With DFT (LDA), we obtain for FeMnNi₆ [P4/mmm] (+3% uniaxial strain along [001]) a net spin moment of 1.14 μB per atom.
With DFT-PBE, we obtain for O₄TaTi [I4̄m2] (+3% uniaxial strain along [100]) a net spin moment of 0.12 μB per atom.
Calculations on NbO₆Pb₂Ti [P4/mmm] (+2% uniaxial strain along [110]) with DFT-PBE yield a net spin moment of 0.00 μB per atom.
Calculations on FeRhNi2 [Pmm2] (on the lattice of FeCoNi2) with optB86b-vdW yield a net spin moment of 1.10 μB per atom.
Calculations on Cs₂CuF₆ [Fm3̄m] with PW91 yield a net spin moment of 0.11 μB per atom.
With DFT-r2SCAN, we obtain for LiCrSi2O6 [C2/c] (spins ferromagnetic) a net spin moment of 0.30 μB per atom.
When MnNiO3 (R-3) is measured, the saturation moment per atom is 0.088 μB (298 K, room temperature, not ground state). Calculations on ilmenite-type MnNiO3 [R-3] with PBE+rVV10L+U yield a net spin moment of 0.20 μB per atom.
Calculations on B2 HgMn (+1% uniaxial strain along [001]) with DFT-r2SCAN yield a net spin moment of 0.00 μB per atom.
Calculations on a two-dimensional crystal of SbSe₄V (+0.8% uniaxial strain in its plane, at right angles to a shortest lattice vector) with DFT-PBEsol yield a net spin moment of 0.04 μB per atom.
Calculations on CN₃V₄ [Cmmm] (on the lattice of Nb4CN3) with DFT (LDA) yield a net spin moment of 0.00 μB per atom.
As measured, unstrained Fe0.5Ni0.5 (alloy, Fm-3m) has a saturation moment per atom of 1.56 μB (single crystal, 300 K, disordered, volume magnetization). With DFT (LDA), we obtain for NiFe [P-6m2] (-1.6% uniaxial strain along [1-100]) a net spin moment of 1.45 μB per atom.
Measurements on FeNaO2 (R-3m) find a saturation moment per atom of 1.25 μB (in a saturating field, pulsed-field magnetization to 25 T). Calculations on alpha-FeNaO₂ [R3̄m] with SCAN (remark: not the ground state) yield a net spin moment of 1.25 μB per atom.
Calculations on AgF₄V [C2/c] with DFT-r2SCAN yield a net spin moment of 0.33 μB per atom.
With DFT-r2SCAN, we obtain for MoO₈V₃ [C2/m] (+0.75% biaxial strain in the (001) plane) a net spin moment of 0.42 μB per atom.
With DFT-PBE, we obtain for MnPd [C2/m] (remark: not the ground state) a net spin moment of 2.16 μB per atom.
Calculations on CaLaO₆Ru₂ [Fm3̄m] with DFT-PBE yield a net spin moment of 0.28 μB per atom.
With DFT-r2SCAN, we obtain for Mn₃O₁₈Te₆Tl₂ [P1̄] a net spin moment of 0.17 μB per atom.
With DFT-PBE, we obtain for Ni4ZnO5 [Immm] (remark: doubtful) a net spin moment of 0.77 μB per atom.
Calculations on BaO₆SrTaTb [F4̄3m] with DFT-PBE yield a net spin moment of 0.60 μB per atom.
With DFT-PBEsol, we obtain for RhCo3 [P-6m2] (+1.2% uniaxial strain along [0001]) a net spin moment of 0.00 μB per atom.
Calculations on AgCo [P6̄m2] (spins ferromagnetic) with DFT-PBE yield a net spin moment of 0.88 μB per atom.
Calculations on FeLiS₂ [P3̄m1] (+3.6% shear strain between [0001] and [1-100]) with DFT-PBE yield a net spin moment of 0.25 μB per atom.
Calculations on Ni4W3MoO16 [C2] with DFT-r2SCAN yield a net spin moment of 0.00 μB per atom.
Calculations on AlFeLa₂O₆ [Fm3̄m] (at 7.5 GPa) with DFT-r2SCAN yield a net spin moment of 0.50 μB per atom.